| Formula | Space group | System | Method | Result | measured |
|---|---|---|---|---|---|
| chalcopyrite InAgSe2 | I-42d, no. 122 | - | r2SCAN+rVV10 | mh* along the heaviest direction 0.76 m_e; energy separation between the highest and second-highest valence bands at the VBM k-point 0.18 eV; minimum CB to CB+1 separation ΔE_min around the CBM 2.24 eV; minimum energy spacing between the highest and second-highest valence bands near the band edge 0.10 eV; energy separation between the CBM and the opposite-spin conduction band edge 0.00 eV; splitting between the spin-up and spin-down valence band maxima 0.00 eV | - |
| PbCa2 | P63/mmc, no. 194 | wavelength: 300, thickness: 10 | DFT-r2SCAN | smallest eigenvalue of the plasma frequency tensor 1.48 eV; Ep,mid/Ep,max of the three principal plasma energies 0.92; spectral reflectance at 300 nm 47 %; quasi-static Q_LSPR (−ε1/ε2) at 300 nm 0.44; CIE 1976 lightness (L*) 82; a* (redness/greenness) -6 | - |
| HfRbSe2 | R-3m, no. 166 | - | r2SCAN+rVV10 | crystallographic density Dx 6.78 g/cc; energy above the lowest-energy combination of other phases 53 meV atom⁻¹; crystal binding energy relative to isolated atoms 4.70 eV atom⁻¹; density of states at the Fermi energy 0.39 per eV per atom | - |
| NbHgO3 | C2/m, no. 12 | - | DFT-HSE06 | formation energy from the elements -2.0 eV atom⁻¹ | - |
| InFeLi2O4 | Pm, no. 6 | - | r2SCAN+U | maximum local magnetic moment 3.78 Bohr magnetons; magnetic polarization J 0.00 T; energy change from FM to the most stable non-FM ordering -115 meV per magnetic atom | - |
| ReO3 | P6322, no. 182 | - | DFT-r2SCAN | formation energy from the elements -1.7 eV atom⁻¹ | ReO3 (Pm-3m): formation enthalpy = -611.3 kJ/mol (298 K) |
| Bi2S3 | R-3m, no. 166 | - | DFT-HSE06 | theoretical bandgap energy 1.3 eV | Bi2S3 (phase not stated): band gap = 1.3 eV (direct, approximate) |
| ZrTi2 | P6/mmm | - | DFT-PBEsol | constant-volume pressure rise per kelvin at room temperature from DFT-PBEsol 2.24 MPa/K | - |
| HfBa2Se4 | I4/mmm, no. 139 | - | derived from perturbation theory for the dielectric response (r2SCAN) | refractive index for light polarised along the slowest principal axis 2.74; largest principal component of the Born dynamical charge on hafnium 7.97 e | - |
| Lu2BN2 | Cmcm, no. 63 | - | r2SCAN, for the best-conducting or the mean polarisation | lowest plasmon energy for the electric field along the most conductive direction or averaged over directions 1.47 eV | - |
| MgF2 | Pa-3 | - | DFT-r2SCAN | γ_min for Γ-point modes with ω > 50 cm⁻¹ -0.91; Grüneisen parameter γ of the highest Γ-point mode 1.31; frequency shift per unit pressure of the highest Gamma-point phonon 5.27 cm⁻¹ per GPa; highest Γ-point phonon frequency without LO–TO splitting 466 cm⁻¹; frequency–pressure slope of the highest-lying Raman line 4.89 cm⁻¹ per GPa; bulk modulus under hydrostatic pressure 116 GPa | MgF2 (P42/mnm): highest zone-centre phonon = 515 cm⁻¹ (polarized Raman scattering at room temperature) |
| PdNa2H3 | Immm, no. 71 | - | r2SCAN with the coupling to phonons | Sommerfeld constant γ from r2SCAN 2.16 mJ/(mol K²) | - |